Benchmark for Li6Eu5Sn9 (Cmcm)

Volume. Calculations give 26.03 Å³/atom with r²SCAN. Experiment gives 26.21 Å³/atom (293 K, diffraction).